Simulation summary

SiGe (space group Pmma)
functional: DFT (PBEsol)
theoretical min. direct gap: 0.484 eV

Li<sub>4</sub>MoCrO<sub>8</sub> (space group Amm2), uniaxial strain ∥ [010]: -0.8%
functional: DFT (PBEsol)
theoretical min. direct gap: 2.849 eV

LuAl<sub>3</sub>O<sub>6</sub> (space group R3), same cell size and shape as GaAl<sub>3</sub>O<sub>6</sub>
functional: DFT-LDA
theoretical min. direct gap: 5.756 eV

Hf<sub>2</sub>SnGeO<sub>8</sub> (space group Immm), -0.8% (001) biaxial strain
functional: HSE06 hybrid DFT
theoretical min. direct gap: 3.610 eV

Cs<sub>3</sub>MgBr<sub>5</sub> (space group I4/mcm)
functional: r2SCAN meta-GGA
theoretical min. direct gap: 4.590 eV

SnSi<sub>4</sub>C<sub>5</sub> (space group Imm2), -0.5% (001) biaxial strain
functional: HSE06@PBE
theoretical min. direct gap: 1.854 eV

HgMgS<sub>2</sub> (space group P3m1), uniaxial strain ∥ [0001]: +2%
functional: GW (G₀W₀@PBE)
theoretical min. direct gap: 1.371 eV

LuAlHfO<sub>5</sub> (space group Amm2), at 6 GPa
functional: DFT (PBEsol)
theoretical min. direct gap: 3.568 eV

KLiS<sub>2</sub> (space group P6<sub>3</sub>/mmc)
functional: HSE06 hybrid DFT
theoretical min. direct gap: 1.964 eV

Mg2GeHfO6 (space group R3)
functional: DFT (PBE)
theoretical min. direct gap: 4.185 eV

Na6Cl5I (space group Cmmm), +1.5% biaxial strain in the (001) plane, other dimensions held
functional: HSE06@PBE
theoretical min. direct gap: 5.600 eV

Li<sub>2</sub>GeTeO<sub>6</sub> (space group R3)
functional: GW (G₀W₀@PBE)
theoretical min. direct gap: 3.516 eV
measured: band gap 4.65 eV (powder, diffuse reflectance)

Ag<sub>2</sub>In<sub>2</sub>TeSe<sub>3</sub> (space group Fmm2)
functional: r2SCAN meta-GGA
remark: doubtful: the gap is so narrow that the bands may be crossed or inverted
theoretical min. direct gap: 0.104 eV

diamond cubic Si (space group Fd-3m)
functional: GW (G₀W₀@LDA)
theoretical min. direct gap: 3.224 eV
measured: smallest direct gap 3.4 eV (300 K)

Ba<sub>2</sub>SrSO<sub>6</sub> (space group Fm-3m)
functional: HSE06@PBE
theoretical min. direct gap: 5.669 eV

HfZrTi<sub>2</sub>O<sub>8</sub> (space group Amm2)
functional: HSE06 hybrid DFT
theoretical min. direct gap: 4.011 eV

CdZnGa<sub>4</sub>O<sub>8</sub> (space group C2/m), +1% (001) biaxial strain
functional: DFT (PBE)
theoretical min. direct gap: 0.703 eV

KLaZr<sub>2</sub>O<sub>6</sub> (space group Amm2)
functional: DFT (PBEsol)
theoretical min. direct gap: 3.457 eV

CuGaI<sub>4</sub> (space group I-4), +2.25% biaxial (001) strain at constant perpendicular cell length
functional: HSEsol
theoretical min. direct gap: 2.931 eV

AgBiTeCl<sub>2</sub> (space group Cmcm)
functional: HSE06@PBE
theoretical min. direct gap: 2.616 eV

In<sub>2</sub>AlSb<sub>3</sub> (space group I-4m2)
functional: r2SCAN meta-GGA
theoretical min. direct gap: 0.605 eV

monoclinic WO<sub>3</sub> (space group P2<sub>1</sub>/c), uniaxial strain ∥ [001]: -1.6%
functional: HSE06@PBE
remark: doubtful: the cells may differ in a second way, such as a distortion that only some of them made, so their differences needn't come from the stated change
theoretical min. direct gap: 2.990 eV
measured: unstrained WO3 (P21/c): smallest direct gap 3.5 eV (direct optical gap, photoelectrochemical)

MoSeTe (space group P-6m2), -1% (0001) biaxial strain
functional: DFT-LDA
remark: doubtful: the gap is so narrow that the bands may be crossed or inverted
theoretical min. direct gap: 0.174 eV

SnGeSe<sub>2</sub> (space group Pmn2<sub>1</sub>)
functional: HSE06 hybrid DFT
theoretical min. direct gap: 1.353 eV

cubic BaCl<sub>2</sub> (space group Fm-3m)
functional: PBE+D3(BJ)
theoretical min. direct gap: 5.954 eV

SrZrO<sub>2</sub>Se (space group P4/mmm)
functional: DFT (PBEsol)
theoretical min. direct gap: 2.216 eV

MgZn<sub>5</sub>O<sub>6</sub> (space group P3m1)
functional: PBE0@PBE
theoretical min. direct gap: 3.431 eV

Sn3GeSi2N8 (space group Pm), +2% biaxial strain in the (001) plane
functional: DFT (PBEsol)
theoretical min. direct gap: 0.964 eV

SiS2 (space group P6222)
functional: HSE06@PBE
theoretical min. direct gap: 3.020 eV

LaCuOSe (space group P4/nmm), +2% biaxial (001) strain at constant perpendicular cell length
functional: mBJ
theoretical min. direct gap: 1.711 eV
measured: unstrained LaCuOSe (P4/nmm): band gap 2.8 eV (powder, diffuse reflectance absorption edge)

Ba<sub>2</sub>ScTaO<sub>6</sub> (space group P4/mmm), uniaxial strain ∥ [100]: +1%
functional: DFT (PBEsol)
theoretical min. direct gap: 1.144 eV
measured: unstrained Ba2ScTaO6 (Fm-3m): band gap 4.66 eV (powder, diffuse reflectance)

monoclinic Ga<sub>2</sub>S<sub>3</sub>, under +6.75% shear between [100] and [010]
functional: r²SCAN0
theoretical min. direct gap: 3.660 eV
measured: unstrained Ga2S3 (monoclinic, Cc): band gap 3.05 eV (single crystal, 300 K, thermoreflectance)